Calculated properties

Measurements on Si (Fd-3m) find a band gap of 1.14 eV (diamond, 298 K).
Task: estimate the HSE06@PBE result for Si.
Answer: calculated E_gap 1.17 eV

Task: estimate the PBE+D3(BJ) result for a sheet of Bi2Se3.
Answer: electron affinity (EA) 5.00 eV

Task: estimate the rSCAN result for a (0 0 1) slab of CsGaS₂-mC16 (11.0 Å thin film).
Answer: electron affinity (EA) 2.51 eV

Q: What does PBE give for a neutral vacancy on the Ru sublattice (next to 8 Ga) in orthorhombic intermetallic Ru₆Ga₅Al (Pmmm) (24-atom supercell)?
A: The average outward relaxation of the first-neighbor shell around the defect is -0.037 angstrom and the maximum change in position of a host atom is 0.050 angstrom.

Q: What does SevenNet-l3i5 (machine-learned potential) give for a (1 0 0) slab of tetragonal thorium cobalt silicide ThCoSi₃ (I4mm) (6.2 Å thin film)?
A: The γ_surf is 1.21 J m-2.

Q: What does PBE+D3(BJ) give for a 2D form of 3R-MoSSe (R3m) (number of layers: 4)?
A: The average distance from each atom to its closest neighbor is 2.445 angstrom, the thickness between the outermost atoms is 21.73 angstrom and the average interlayer spacing is 6.163 angstrom.

Task: estimate the rSCAN result for a (0 1 0) slab of orthorhombic BaCl₂ (9.3 Å thin film).
Answer: calculated lowest direct bandgap 5.744 eV

Task: estimate the MACE-MPA-0+D3(BJ) (machine-learned potential) result for a neutral vacancy on the Zn sublattice in orthorhombic magnesium zinc oxide Mg₂ZnO₃ (Immm) (30-site supercell, all Δμ = 0 relative to the elemental phases).
Answer: defect formation energy 3.65 eV

Task: estimate the PBEsol result for a (112̄0) slab of trigonal gold indium telluride AuInTe₂ (P3m1) (4.5 Å thin film).
Answer: average distance from each atom to its closest neighbor 2.670 angstrom, separation of the film's two opposite outermost atomic planes 3.362 angstrom and minimum nearest-neighbour distance 2.599 angstrom

Task: estimate the rev-vdW-DF2 result for a 2D form of monoclinic CrMnP₂S₆ (C2) (number of layers: 2).
Answer: average distance from each atom to its closest neighbor 2.149 angstrom, thickness between the outermost atoms 9.380 angstrom and average interlayer spacing 6.281 angstrom

Task: estimate the GFN1-xTB (tight binding) result for Al at the Si position in trigonal ordered Ge₀.₇₅Si₀.₂₅ (P3m1) (1-in-9 replacement).
Answer: calculated highest occupied to lowest unoccupied eigenvalue gap 0.000 eV

In the lab, GaSe (phase not stated) shows an electron affinity of 3.35 eV.
Q: What does HSE06@PBE give for a 2D form of ε-GaSe (number of layers: 4)?
A: The electron affinity (EA) is 3.73 eV.

Task: estimate the r²SCAN result for the (001) surface of TiIrSi2 (P21/m) (12.0 Å film).
Answer: electronic DOS in a window of about ±0.2 eV centered on the Fermi energy 0.505 states/eV per atom

Q: What does PBE give for a (112̄0) slab of hexagonal intermetallic CoCu (P6̄m2) (7.5 Å thin film)?
A: The net magnetic moment μ is 0.83 μB/atom.

Q: What does PET-MAD-S 1.6 (machine-learned potential) give for orthorhombic Na₂AgAuTeSe (Pmm2)?
A: The energy relative to the composition-weighted average of Na₂Ag₂TeSe and Na₂Au₂TeSe in their P4mm forms is -7.241 meV/atom.

Q: What does PBE give for a neutral Li interstitial in MgZnO2 (R-3m) (under -1.6% of biaxial strain in the (0001) plane ({111} on the underlying cubic axes), 28-atom cell, from the pure elements)?
A: The defect formation energy is 2.87 eV.

Q: What does LDA give for N at the C position (site 5 of 6) in trigonal TaTi₂Si₃C₆ (P3m1) (16.7% N doping) (remark: doubtful)?
A: The electronic DOS in a window of about ±0.4 eV centered on the Fermi energy is 0.193 states/eV per atom.

Experiment gives H2FeSO5 (C2/c) a = 7.04, b = 7.576, c = 7.745 Å (single crystal, 113 K, single-crystal XRD, on the paper's own axes).
Task: estimate the LDA result for monoclinic H₂FeSO₅ (C2/c).
Answer: unit cell dimension a 6.665 angstrom, unit-cell edge length b 7.745 angstrom and lattice parameter c 7.337 angstrom

Q: What does r²SCAN give for the (11-20) surface of InAl2P3 (P3m1) (6.0 Å film)?
A: The E_vac − E_VBM is 5.69 eV.

Task: estimate the r2SCAN+rVV10 result for a sheet of As2S3 (P21/c) (2 layers).
Answer: electron affinity (EA) 3.98 eV

Task: estimate the r2SCAN+D3(BJ) result for rhombohedral InSbSeTe₂ (R3m) (remark: doubtful: it includes the strain energy of another functional's geometry).
Answer: ΔE_f -0.28 eV/atom

Q: What does PET-OMat-S (machine-learned potential) give for Ga2AlP2As (Imm2)?
A: The Θ_D (elastic) is 404.6 K.

Task: estimate the PBE result for monoclinic ordered Si₁.₅Ge₁.₅N₄ (C2).
Answer: energy relative to the composition-weighted average of Ge₃N₄ and Si₃N₄ in their I4̄3d forms 2.057 meV/atom

Task: estimate the LDA result for the (010) surface of Ag2CuSn (P21/m) (6.8 Å film) (remark: doubtful: the k-mesh, or the interpolation on it, may be too coarse).
Answer: electronic DOS in a window of about ±0.2 eV centered on the Fermi energy 0.366 states/eV per atom